{"compound": "V2InN", "space_group": "R-3m, #166", "method": "DFT-PBEsol", "V/N [A^3/atom]": 12.9}
{"compound": "AgCu2Al", "space_group": "Ama2, #40", "method": "DFT-HSE06", "remark": "doubtful: it includes the strain energy of another functional's geometry", "E_f [eV atom⁻¹]": -0.08}
{"compound": "Ga2Al3O8", "space_group": "C2/m, #12", "method": "SevenNet-0 (machine-learned potential)", "Voigt–Reuss–Hill shear modulus [GPa]": 69.04, "Young's modulus (Voigt–Reuss–Hill average) [GPa]": 181.2, "Voigt-Reuss-Hill Poisson ratio ν_VRH": 0.312, "aggregate compressional wave velocity VP [km s⁻¹]": 7.581, "transverse elastic wave velocity in the polycrystal [km s⁻¹]": 3.961, "Debye temperature from elastic wave velocities [K]": 610.1}
{"compound": "BaPdO3", "space_group": "R-3, #148", "method": "DFT-PBEsol", "V/N [A^3/atom]": 15.1}
{"compound": "CrB-type nickel monoboride", "method": "PET-OMat-S (machine-learned potential)", "E_f [eV atom⁻¹]": -0.22, "experimental value": "formation enthalpy -46 kJ/mol (quoted from thermochemical reference data)"}
{"compound": "delafossite ScCuO2", "space_group": "R-3m, #166", "method": "DFT-HSE06", "calculated band-gap energy [eV]": 3.66, "experimental value": "optical gap 3.88 eV (3-layer polytype, powder, UV-vis absorption spectra)"}
{"compound": "K3NaO2", "space_group": "P-4m2, #115", "method": "r2SCAN+D4", "remark": "doubtful: it includes the strain energy of another functional's geometry", "E_f [eV atom⁻¹]": -1.20}
{"compound": "ZrVW4", "space_group": "F-43m, #216", "method": "LAK", "V/N [A^3/atom]": 17.8}